Calculated properties

Ti₄C₃ (space group R3m), under uniaxial strain of +1% in the [0001] direction
functional: MEAM (force field)
remark: doubtful: it relaxed to a cell whose proportions differ from the given one's by over 8%
energy relative to the unstrained cell: 1.063 meV/atom
uniaxial stress, positive in tension: 2.851 GPa

ordered Ta₀.₅Nb₀.₅Si₂ (space group P2), +3.38% shear deformation between [001] and [100]
functional: MACE-MPA-0 (machine-learned potential)
energy relative to the unstrained cell: 7.189 meV/atom
shear stress: 4.624 GPa

WTiO₄ (space group Pmn2₁), +1% (001) biaxial strain
functional: PBEsol
density of states within about 0.4 eV of the Fermi level: 0.439 states/eV per atom
energy relative to the unstrained cell: 1.731 meV/atom
mean in-plane stress, positive in tension: 2.840 GPa

A15 trivanadium silicide, +2% (001) biaxial strain
functional: PBE
density of states within about 0.2 eV of the Fermi level: 1.398 states/eV per atom
energy relative to the unstrained cell: 6.962 meV/atom
mean in-plane stress, positive in tension: 5.586 GPa

19H-silicon carbide, +1% (10-10) biaxial strain
functional: r2SCAN
lattice constant c: 48.31 Å
density: 3.170 g/cm³
mean distance to the nearest neighbour: 1.888 Å
shortest distance from C to its first shell of neighbours: 1.887 Å
longest distance from C to its first shell of neighbours: 1.910 Å
strain normal to the (10-10) plane: -0.290 %
observed: unstrained SiC (hexagonal, P63mc): density 3.2 g/cm³ (300 K); unstrained SiC (α, 19-layer, P3m1): a = 3.073, c = 47.75 Å

zirconium ditelluride, 2D slab
functional: MACE-MPA-0 (machine-learned potential)
lowest optical phonon at the zone centre (negative if imaginary): 96.55 cm⁻¹

Li2MgMn3O8 (space group R-3m), +2.4% uniaxial strain along [0001], other dimensions held
functional: PBEsol
largest spin moment on one atom: 2.772 μB
energy relative to the unstrained cell: 2.780 meV/atom
uniaxial stress, positive in tension: 4.220 GPa
observed: unstrained Li2MgMn3O8 (cation-ordered cubic spinel, P4332): ordered moment 3 μB (powder, for Mn, 1.8 K, SQUID magnetisation isotherm up to 7 T)

InAl2Sb2As (space group Imm2)
functional: PBEsol
remark: without LO-TO splitting
highest zone-center phonon frequency: 344 cm-1

ordered MoSe₁.₂₅S₀.₇₅ (space group Cm), uniaxial ε_[010] = +1%, ε⊥ = 0
functional: LAK
remark: doubtful
mean electron effective mass: 0.93 m_e

ZnLa₄HgSe₈ (space group I-4), -1% (001) biaxial strain
functional: PET-OMat-S (machine-learned potential)
volume: 32.1 Å³/atom

K₂CoTiO₄ (space group Pmm2), under an applied pressure of 8 GPa
functional: PBEsol
lattice constant a: 2.913 Å
lattice constant b: 4.418 Å
lattice constant c: 6.882 Å
density: 4.669 g/cm³
mean distance to the nearest neighbour: 2.042 Å
shortest distance from K to its first shell of neighbours: 2.379 Å

ordered Si₀.₅Sn₀.₅ (space group Pmma), -1.2% (100) biaxial strain
functional: PET-MAD-S 1.6 (machine-learned potential)
volume: 26.6 Å³/atom

L21 Rh₂CuSn
functional: r2SCAN
density of states within about 0.2 eV of the Fermi level: 0.384 states/eV per atom
mean Fermi velocity: 5.346 10⁵ m/s

2H-tin disulfide, under uniaxial strain of -1% in the [1-100] direction
functional: PBE+D3(BJ)
calculated smallest direct gap: 1.836 eV
observed: unstrained SnS2 (CdI2 type (C6), P-3m1): smallest direct gap 2.88 eV (direct transition, optical absorption)

AgAuO (space group P4/mmm), at 2.5 GPa
functional: revPBE+D3(BJ)
remark: without LO-TO splitting
highest zone-center phonon frequency: 482 cm-1

Ag₂MgHgAs₂S₆ (space group P1), under uniaxial strain of -0.75% in the [100] direction
functional: mBJ
calculated smallest direct gap: 2.225 eV

SnPb2S3 (space group Immm)
functional: PET-MAD-S 1.6 (machine-learned potential)
formation energy: -0.61 eV/atom

CdSnSiGeO7 (space group P1), -2.4% uniaxial strain along [010]
functional: PET-OMAD-S (machine-learned potential)
volume: 12.4 Å³/atom

α-cesium lead bromide, under uniaxial strain of +0.8% in the [111] direction
functional: PW91
calculated smallest direct gap: 1.713 eV

YLuO₃ (space group P3m1)
functional: r2SCAN
formation energy: -3.85 eV/atom

w-BN (space group P63mc), -0.8% biaxial strain in the (11-20) plane
functional: vdW-DF-cx
hole mass (harmonic mean over directions): 0.694 m_e
energy relative to the unstrained cell: 2.523 meV/atom
mean in-plane stress, positive in tension: -8.592 GPa

Sn₂Ge₂SSe₃ (space group Pm), under an applied pressure of 4 GPa
functional: rev-vdW-DF2
lattice constant a: 4.256 Å
lattice constant b: 3.920 Å
lattice constant c: 10.82 Å
density: 5.995 g/cm³
mean distance to the nearest neighbour: 2.620 Å
shortest distance from Se to its first shell of neighbours: 2.569 Å

TiHfCN (space group R3m), under uniaxial strain of +1% in the [11-20] direction
functional: LDA
density of states within about 0.2 eV of the Fermi level: 0.315 states/eV per atom
mean Fermi velocity: 6.369 10⁵ m/s

In₂Ga₄AlP₇ (space group Imm2)
functional: PBE+D3(BJ)
remark: doubtful: it includes the strain energy of another functional's geometry
formation energy: -0.35 eV/atom

ordered W₀.₅Mo₀.₅N (space group Cm)
functional: PBE
density of states within about 0.4 eV of the Fermi level: 0.397 states/eV per atom

monoclinic InGaO₃ (space group C2/m)
functional: HSE06@PBE
calculated smallest direct gap: 3.430 eV
observed: band gap 3.3 eV (β-Ga2O3 type, approximate)

zinc silicate (space group I-42m)
functional: LDA
volume: 11.9 Å³/atom
observed: Zn2SiO4 (R-3): volume 12.52 Å³/atom (diffraction)

CaMg₂Bi₂ (space group P-3m1), under uniaxial strain of -1.5% in the [11-20] direction
functional: B3LYP
calculated smallest direct gap: 1.790 eV

rock-salt potassium iodide, under uniaxial strain of -1% in the [110] direction
functional: GW (G0W0 from LDA)
calculated smallest direct gap: 6.032 eV
observed: unstrained KI (rock salt, Fm-3m): band gap 6.34 eV (mostly low-temperature values)

In₆Sb₅N (space group P31m), -1.2% (0001) biaxial strain
functional: PET-OMAD-S (machine-learned potential)
volume: 29.8 Å³/atom

Hf₂HF (space group P-4m2), under an applied pressure of 6 GPa
functional: PET-OMat-S (machine-learned potential)
volume: 13.3 Å³/atom

ordered Ge₁.₅Si₁.₅N₄ (space group C2), +1.5% (001) biaxial strain
functional: PBEsol
lattice constant a: 9.506 Å
lattice constant b: 6.737 Å
lattice constant c: 6.599 Å
density: 4.617 g/cm³
mean distance to the nearest neighbour: 1.773 Å
shortest distance from Si to its first shell of neighbours: 1.734 Å